Simulation summary

Calculations on ZrPt2In (space group P42/mmc, No. 131) with MVS yield a calculated band gap of 0.0 eV.

In the lab, unstrained HfO2 (phase not stated) shows a band gap of 6.0 eV. Calculations on orthorhombic-I HfO2 (space group Pbca) (+3% shear strain between [001] and [010]) with hybrid DFT (HSE06) yield a calculated band gap of 6.0 eV.

With hybrid DFT (HSE06), we obtain for Ti2RhCu3Al2 (space group P3m1) a calculated band gap of 0.0 eV.

When unstrained MnAlGe (P4/nmm) is measured, the band gap is 0 eV (metallic, no gap). Calculations on C38-type manganese aluminum germanide (biaxially strained by -0.75% in the (001) plane) with hybrid DFT (HSE06) yield a calculated band gap of 0.0 eV.

With hybrid DFT (HSE06), we obtain for HfTa2Ge2 (space group P4/mbm) (+1% uniaxial strain along [110]) a calculated band gap of 0.0 eV.

With B3PW91, we obtain for Ga3AlN3P (space group R3m, No. 160) a calculated band gap of 1.3 eV.

With rMS-RPBEl, we obtain for La3Ni4Ga2 (space group C2/m, No. 12) (biaxially strained by -1.6% in the (100) plane) a calculated band gap of 0.0 eV.

Calculations on ZrPd5Ga (space group P4/mmm) (+1% uniaxial strain along [001]) with HISS yield a calculated band gap of 0.0 eV.

With DFT (r2SCAN), we obtain for BaTi2AlO6 (space group Cm, No. 8) (uniaxially strained by -1% along [001]) a calculated band gap of 0.3 eV.

Calculations on Zr3Co2Cu (space group P4/mmm, No. 123) with WC yield a calculated band gap of 0.0 eV.

Calculations on C8H32N4O16P4 (space group I-4, No. 82) (1 GPa) with HSE06+D3(BJ) yield a calculated band gap of 7.5 eV.

Calculations on V2Pt2S6TeSe (space group Cm, No. 8) (at the lattice parameters of Nb2Pt2S6TeSe) with hybrid DFT (HSE06) yield a calculated band gap of 0.0 eV.

With TM, we obtain for Y4Rh2Co2BC (space group I4/mmm, No. 139) a calculated band gap of 0.0 eV.

With HSE06+D3, we obtain for Bi2Sb4SeTe8 (space group Cm, No. 8) (+3.6% biaxial (001) strain at constant perpendicular cell length) a calculated band gap of 0.6 eV.

With optB88-vdW, we obtain for CrIr3Ru2 (space group Amm2) a calculated band gap of 0.0 eV.

With DFT (PBEsol), we obtain for ZnN (space group F-43m, No. 216) a calculated band gap of 0.0 eV.